- CdHg5S4Te2 (space group P3m1): GGA-PBEsol atomic volume 28.1 Å^3/atom
- Y4Rh4Pb3Si (space group I4mm): r²SCAN+SOC atomic volume 22.1 Å^3/atom
- CaIrSn (space group P4/nmm): MACE-MPA-0 (machine-learned potential) atomic volume 23.7 Å^3/atom
- cerium iron germanide (CeFeGe3) (space group I4mm), uniaxially strained by -2% along [001]: r²SCAN atomic volume 17.8 Å^3/atom
- Mg4Au4Al3Ga intermetallic (space group P-43m): HSE atomic volume 20.0 Å^3/atom
- CdHgBe2Te4 (space group P3m1): r²SCAN atomic volume 28.7 Å^3/atom
- BeZnS2 (space group R3m), -0.8% biaxial strain in the (0001) plane: GGA-PBEsol atomic volume 16.4 Å^3/atom
- lithium gallium germanide (LiGaGe) (space group F-43m): HSE atomic volume 17.7 Å^3/atom [experimental value: LiGaGe (P63mc): volume 17.07 Å³/atom (diffraction)]